Computed values

At the DFT-r2SCAN level, La3AlS6 (Pnn2) shows a static permittivity of 18.0. At the derived from a calculation of effective masses (r2SCAN on HSE06's structure, without spin-orbit coupling) level, CsLuS2 (P63/mmc) shows a ratio of the heavier carrier's mean mass to the lighter one's in r2SCAN of 2.56. At the DFT-HSE06 level, Rb3KPd2O4 (Pmm2) shows a theoretical least direct gap of 3.22 eV. At the r2SCAN+U level, layered LiCoO2 shows a net moment of 0.00 μB per atom. As measured, ZnIn2S4 (P63mc) has a band gap of 2.29 eV (hexagonal layered, powder, UV-Vis diffuse reflectance). According to r2SCAN+rVV10, hexagonal ZnIn2S4 (P6_3mc) has a theoretical band gap of 0.54 eV. According to DFT-PBEsol, NaSrAu2P2 (P-3m1) has a volume of 21.6 Å³ per atom. According to DFT-r2SCAN, Pd2B (Pnnm) has a spin polarisation of the current, negative for the minority spin of 0.0 %, a lowest plasma frequency of any direction of 4.23 eV, a highest plasma frequency of any direction of 7.06 eV, a resistivity times mean free path of 12.0 10⁻¹⁶ Ω m², a resistivity times mean free path, along the best axis of 7.8 10⁻¹⁶ Ω m² and a resistivity times mean free path, along the worst axis of 22.3 10⁻¹⁶ Ω m². According to DD-r2SCANH with spin-orbit coupling, double perovskite Sr2CdWO6 (P2_1/c) has a theoretical band gap of 5.41 eV. At the DFT-r2SCAN level, SrPt2Al2 (I4/mmm) shows a density of 8.72 g/cm³, a cohesive energy of 5.01 eV/atom and a states at Fermi level of 0.525 per eV per atom. At the DFT-r2SCAN level, Ba2HfSnO6 (Fm-3m) shows a hole mass in the heaviest direction of 2.02 mₑ, a holes' distance to the next band at their edge of 0.00 eV, an electrons' least distance to the next band, among the states near their edge of 0.53 eV and a holes' least distance to the next band, among the states near their edge of 0.00 eV. According to r2SCAN+rVV10, ordered Na2W0.5Mo1.5O7 (P2_1) has a change of the mean refractive index with pressure of 15.31 10⁻³ per GPa, a largest stress-optic coefficient of 39.3 per TPa, a largest acousto-optic figure of merit for longitudinal sound of 76.42 10⁻¹⁵ s³/kg and a largest Brillouin figure n⁷p²/ρv of 1067.3 10⁻⁹ m² s/kg. According to a calculation of effective masses (r2SCAN on HSE06+D3's structure, without spin-orbit coupling), YGaSe3 (Cmc2_1) has a mean hole mass of 0.74 mₑ, a density-of-states mass of the electrons of 0.53 mₑ, an electron mass in the lightest direction of 0.21 mₑ, an electron mass in the heaviest direction of 1.67 mₑ, an electrons' distance to the next band at their edge of 0.14 eV and a density-of-states mass of the holes of 0.86 mₑ. According to the Bethe-Salpeter equation (on r2SCAN's bands, from G0W0's gap), MgTi2O2(PO4)2 (P-1) (gap: G0W0) has a theoretical photon energy of the first bright exciton (counted from G0W0's gap) of 3.99 eV. According to r2SCAN+rVV10, CsBiCdSeS2 (Cmcm) has a density of 5.41 g/cm³, an energy above competing phases of 44 meV/atom and a cohesive energy of 3.10 eV/atom. According to r2SCAN+rVV10, K2NaBi (Fm-3m) has a density of 3.48 g/cm³, an energy above competing phases of 131 meV/atom and a cohesive energy of 1.78 eV/atom. At the optB86b-vdW level, PbBi2Po4 (R-3m) shows a density of 9.52 g/cm³ and an energy above competing phases of -13 meV/atom.